Computed values

InAl2NP2 [I-4m2] was studied in PET-OMat-S (machine-learned potential), where its volume equals 18.2 Å³ per atom.
Within revPBE+D3(BJ), CsCl-type LaHg [Pm-3m] is found to have a volume of 28.6 Å³ per atom. In the lab, LaHg (Pm-3m) shows a volume of 28.85 Å³/atom (diffraction).
Within GFN1-xTB (tight binding), Ge [#63] is found to have a volume of 26.0 Å³ per atom. Measurements on Ge (Fd-3m) find a volume of 22.64 Å³/atom (298 K, diffraction).
Within PET-OMat-S (machine-learned potential), Cu$_2$GeTe$_3$ [#9] is found to have a volume of 27.6 Å³ per atom.
Y3GaO6 [Cmc21] (+0.5% uniaxial strain along [001]) was studied in PBEsol, where its volume equals 13.1 Å³ per atom.
YIn2AlN4 [Pm] was studied in PET-OMAD-S (machine-learned potential), where its volume equals 14.6 Å³ per atom.
Ir$_2$PtNiSi$_4$ [#6] (+1.2% uniaxial strain parallel to [100]) was studied in LAK, where its volume equals 14.3 Å³ per atom.
GdAlO$_3$ [#156] was studied in PBE+D3(BJ), where its volume equals 12.3 Å³ per atom. In the lab, GdAlO3 (Pnma) shows a volume of 10.38 Å³/atom (295 K, diffraction).
ordered Si$_{0.0625}$Ge$_{0.9375}$ [#156] was studied in PBEsol, where its volume equals 22.6 Å³ per atom.
Within PET-MAD-S 1.6+D3(BJ) (machine-learned potential), ordered AlP$_{0.5}$Sb$_{0.5}$ [#160] (-2% uniaxial strain parallel to [0001]) is found to have a volume of 24.2 Å³ per atom.
shandite Ni$_3$Pb$_2$S$_2$ (-1.5% isotropic strain within the (0001) plane) was studied in LDA, where its volume equals 16.3 Å³ per atom. In the lab, unstrained Ni3Pb2S2 (R-3m) shows a volume of 17.51 Å³/atom (diffraction).
Within rev-vdW-DF2, SnSi$_2$CGe$_2$ [#156] (pressurized to 4 GPa) is found to have a volume of 17.5 Å³ per atom.